compound	symmetry	case	theory	remark	result	expt.
SrPd3O4	Pm-3n	-	r2SCAN	-	a-axis length 5.852 angstrom	a = 5.826 Å (cubic NaPt3O4 type, powder, diffraction)
MgSn2O3	C2/m	-	PBE+D3(BJ)	-	average volume per atom 17.3 Å³ per atom	-
zinc-blende gallium antimonide (110)	-	6.6 Å thick film	revPBE	doubtful: it includes the strain energy of another functional's geometry	γ_surf 0.42 J/m2	-
InGaAlN₃	#156	neutral Al-site vacancy (site 1 of 2), 36-atom supercell, referenced to the pure elements	PBE	doubtful	energy of formation 8.16 eV	-
Cd₄HgS₅	#8	N dopant on a S site (site 3 of 5), site fraction 1/15	PBE	doubtful: the cells may be in different spin or electronic states, so their differences needn't come from the stated change	calculated largest eigenvalue gap in the neighborhood of the Fermi level 0.458 eV	-
Hf₄ZrS₁₀	#12	atomically thin sheet, 1-layer	SevenNet-0+D3(BJ) (machine-learned potential)	-	formation energy -1.58 eV/atom	-
SnSiO₄	#65	N dopant on an O site (4-fold site), 12.5% N-doped, +3% (010) epitaxial strain ({110} in tetragonal indexing)	r2SCAN+D3(BJ)	-	calculated largest eigenvalue gap in the neighborhood of the Fermi level 1.704 eV; calculated energy gap between occupied and unoccupied states 1.704 eV	-
AlGaSb₂	#115	-	PET-OMat-S (machine-learned potential)	-	modulus of rigidity (Hill average) 29.87 GPa; VRH-averaged elastic modulus E 74.24 GPa; energy relative to the composition-weighted average of GaSb and AlSb in their F4̄3m forms 1.930 meV atom⁻¹; Poisson's ratio (Voigt–Reuss–Hill average) 0.243; longitudinal sound speed in the polycrystalline material 4.332 km/s; transverse elastic wave velocity in the polycrystal 2.525 km/s	-
Y2Mn2O7	Fd-3m	neutral Y vacancy, 44-atom cell, from the pure elements	r2SCAN+rVV10	-	energy of formation 13.73 eV	-
Li4NF	I41/a	(001) surface, 9.8 Å film	LAK	-	calculated smallest direct gap 1.043 eV	-
HfSnS₃Se	#8	atomically thin sheet, 1-layer	LDA	-	calculated energy band gap 0.00 eV	-
cubic Mo₄GaS₈	-	-	AM05	doubtful	N(E) within ~0.4 eV of EF 0.371 states/eV per atom	-
Nb2WMoS8	Pmm2	neutral Mo-on-S antisite (site 2 of 4), 24-atom cell, from the pure elements	rev-vdW-DF2	-	energy of formation 3.82 eV	-
Li4SiCPN3	Amm2	-	PBE	doubtful: it includes the strain energy of another functional's geometry	energy relative to the composition-weighted average of Li₄C₂PN₃ and Li₄Si₂PN₃ in their Amm2 forms 12.60 meV atom⁻¹	-
face-centered cubic platinum (001)	-	6.0 Å thick film	PBE+rVV10L	-	workfunction 5.75 eV	Pt (fcc, Fm-3m): work function = 5.65 eV (polycrystal)
Th2S3-type titanium sesquioxide	#62	-	MACE-MPA-0 (machine-learned potential)	-	average volume per atom 9.1 Å³ per atom	Ti2O3 (R-3c): volume = 10.53 Å³/atom (diffraction)